Formula & Symmetry & System & Functional & Remark & Result & lab value \\
\hline
LiAgCl$_2$ & #123 & - & PBE & - & theoretical minimum vertical band gap 2.064 eV & - \\
TiGe & #216 & constrained to the PbGe lattice & revTPSS & without LO-TO splitting & highest optical phonon frequency at Γ 162 1/cm & - \\
In3Al2GaN3As3 & Cm & - & PET-MAD-S 1.6 (machine-learned potential) & - & Hill shear modulus 43.26 GPa; VRH Young's modulus 112.0 GPa; Voigt-Reuss-Hill Poisson ratio ν$_{VRH}$ 0.294; hardness (Vickers, empirical estimate) 6.533 GPa; longitudinal sound velocity v$_l$ (polycrystalline) 5.244 km/s; polycrystalline transverse sound velocity 2.832 km/s & - \\
ZrSn$_3$S$_8$ & - & 2D form, uniaxially strained in-plane by +1.5%, normal to a shortest lattice vector, remaining dimensions unchanged & r2SCAN & - & electron affinity χ 5.95 eV & - \\
SrCaFe$_2$O$_4$ & #139 & - & PBE & - & density of electronic states g(E) within roughly 0.2 eV on either side of the Fermi level 0.447 states/eV per atom; spin polarization near the Fermi level -69.64 %; maximum atom-resolved spin moment 2.738 μ_B & - \\
ZrGeO4 & P-4m2 & - & PBE & - & mean atomic volume 11.0 Å³ per atom & ZrGeO4 (I41/a): volume 10.41 Å³/atom (diffraction) \\
TaNb$_3$As$_2$P$_2$ & #8 & +2% biaxial strain parallel to (001), zero out-of-plane strain & r2SCAN & - & nearest-neighbor distance averaged over all atoms 2.591 angstrom; shortest Ta–neighbor distance in the first coordination shell 2.562 angstrom; maximum first-shell bond length around tantalum 2.640 angstrom & - \\
Ga$_4$AlAs$_5$ & #44 & [100] axis strained uniaxially by -0.75% & HSE06@PBE & - & theoretical minimum vertical band gap 1.449 eV & Al0.2Ga0.8As (alloy, F-43m): band gap 1.7 eV (film, host layers of quantum well solar cell) \\
Ba$_2$SrTi$_3$O$_9$ & #8 & - & rigid-ion Morse (force field) & doubtful & bulk modulus B$_0$ 164 GPa & - \\
chromium orthovanadate & #65 & [001] axis strained uniaxially by -2% & SevenNet-l3i5 (machine-learned potential) & - & mean atomic volume 10.2 Å³ per atom & unstrained CrVO4 (Cmcm): volume 11.38 Å³/atom (diffraction) \\
Fe$_2$STe & - & 2D form, +2.4% in-plane uniaxial strain perpendicular to the shortest lattice vector & PBEsol & doubtful & strain energy 0.417 meV per atom; σ$_{2D}$ (uniaxial, tensile positive) 0.474 N/m & - \\
HfSiC$_2$ & #160 & 6 GPa & PBE & without LO-TO splitting & highest optical phonon frequency at Γ 800 1/cm & - \\
LaYAl$_2$O$_6$ & #123 & 3 GPa & MACE-MPA-0+D3(BJ) (machine-learned potential) & - & mean atomic volume 10.3 Å³ per atom & - \\
lead dichloride & #136 & - & PBE & - & theoretical minimum vertical band gap 3.229 eV & PbCl2 (orthorhombic, Pnma): band gap 4.88 eV (298 K) \\
MnCo$_7$ & #123 & - & LDA & - & density of electronic states g(E) within roughly 0.2 eV on either side of the Fermi level 1.540 states/eV per atom; spin polarization near the Fermi level -53.50 %; maximum atom-resolved spin moment 2.426 μ_B & - \\
SnGeSi$_6$ & #160 & - & PET-MAD-S 1.6 (machine-learned potential) & - & Hill shear modulus 45.19 GPa; VRH Young's modulus 113.5 GPa; C$_{11}$ 143.5 GPa; C$_{12}$ 48.59 GPa; C$_{13}$ 40.06 GPa; C$_{33}$ 152.7 GPa & - \\